Simulation summary

SnSi₅N₈ in Pm, No. 6, +2.25% shear, axes [010] and [001] / DD-RSH-CAM (remark: doubtful: differences from other cells or methods may come from unequal k-meshes, smearings or other settings) / calculated band gap: 5.49 eV
LaOBr in P4/nmm, No. 129 / HSE06+D3 / calculated band gap: 5.30 eV [measured: optical gap = 5.35 eV (powder, diffuse reflectance edge)]
C₂₈H₁₈N₆ in P1̄, No. 2, P = 1.5 GPa / ωB97X (remark: doubtful) / calculated band gap: 4.71 eV
Sr₆In₂O in Fm3̄m, No. 225, +0.5% [111] uniaxial strain / MS-B86bl / calculated band gap: 0.00 eV
SnGeSSe in Pm, No. 6 / DFT-HSE06 / calculated band gap: 0.72 eV
Sc3PS2 in C2/c / DFT-r2SCAN / calculated band gap: 0.00 eV
YbNiIn₂ in Cmcm, No. 63, under uniaxial strain of -3% in the [010] direction, other dimensions fixed / HSE12s / calculated band gap: 0.00 eV
MnB₄ in Immm, No. 71 / revTPSS / calculated band gap: 0.00 eV
MnNi₃Pt in I4mm, No. 107 / HSEsol (remark: not the ground state) / calculated band gap: 0.00 eV
SnHg₃S₄ in P4̄3m, No. 215, biaxially strained by -1% in the (001) plane / evGW0@PBEsol / calculated band gap: 0.90 eV
Sr₃SiH₂ in Cmcm, No. 63 / PBEsol+D3(BJ) / calculated band gap: 0.30 eV
IrPt in Pm3̄m, No. 221 / DFT-r2SCAN / calculated band gap: 0.00 eV
ThRhAs in F4̄3m, No. 216 / DFT-HSE06 / calculated band gap: 1.22 eV
Cd₄OS₃ in Pmn2₁, No. 31, +3% [100] uniaxial strain / DFT-r2SCAN / calculated band gap: 1.13 eV
orthorhombic Bi2Se3 in Pnma, +1.5% biaxial strain in the (001) plane / M06-HF (remark: doubtful: the step to a band edge, which was taken from another method's bands, may not hold here) / calculated band gap: 5.90 eV [measured: unstrained Bi2Se3 (tetradymite type, R-3m): band gap = 0.28 eV]
InAl₃As₃P in Amm2, No. 38 / DFT (LDA) / calculated band gap: 1.01 eV
Li2UO4 in Cmmm / DFT-HSE06 / calculated band gap: 3.94 eV
Sr₃AsClBr₂ in P4/mmm, No. 123, biaxially strained by +0.5% in the (001) plane / DFT-r2SCAN / calculated band gap: 1.89 eV
Nb2TiN3 in Immm / DFT-PBEsol / calculated band gap: 0.00 eV
NiAl₃ in Pmmm, No. 47, biaxially strained by -0.8% in the (001) plane / DFT-r2SCAN / calculated band gap: 0.00 eV [measured: unstrained NiAl3 (Pnma): band gap = 0 eV (metallic, no gap)]
K₂MnGeF₆ in R3̄, No. 148, uud spin arrangement / DFT-HSE06 / calculated band gap: 4.36 eV
Hf₂CAs in P6₃/mmc, No. 194 / optPBE-vdW / calculated band gap: 0.00 eV
cubic KTaO₃, +0.75% shear, axes [110] and [001] / vdW-DF2 / calculated band gap: 2.11 eV [measured: unstrained KTaO3 (cubic perovskite, Pm-3m): band gap = 3.65 eV (77 K, second of two analyses of same data, Faraday effect)]
Kr in P6₃/mmc, No. 194 / GW (G0W0 from HSE06) / calculated band gap: 11.81 eV [measured: Kr (solid, Fm-3m): band gap = 11.7 eV]
PbTiO₃ in R3m, No. 160, lattice fixed to that of PbHfO₃ / DFT-HSE06 / calculated band gap: 3.87 eV
Ga₂ScAlO₆ in C2/m, No. 12, lattice fixed to that of Lu₂ScAlO₆ / vdW-DF2 / calculated band gap: 0.60 eV
PtS₂Cl₆ in P1̄, No. 2, P = 4 GPa / HSE06+D3(BJ) / calculated band gap: 2.98 eV
Rb₂LiScH₆ in Fm3̄m, No. 225 / DFT-HSE06 / calculated band gap: 4.13 eV
La2GaO2 in I4/mmm / HSEsol+SOC / calculated band gap: 0.00 eV
SnPbCd₂Br₄I₄ in P1̄, No. 2, ε_biax = +2.25% in the (100) plane, all other strains zero / B3LYP / calculated band gap: 3.26 eV
UCo₄Sn in F4̄3m, No. 216, +1% [111] uniaxial strain / TASK / calculated band gap: 0.00 eV
RuCo₂NiRhAl₅ in Amm2, No. 38 / DFT-r2SCAN / calculated band gap: 0.00 eV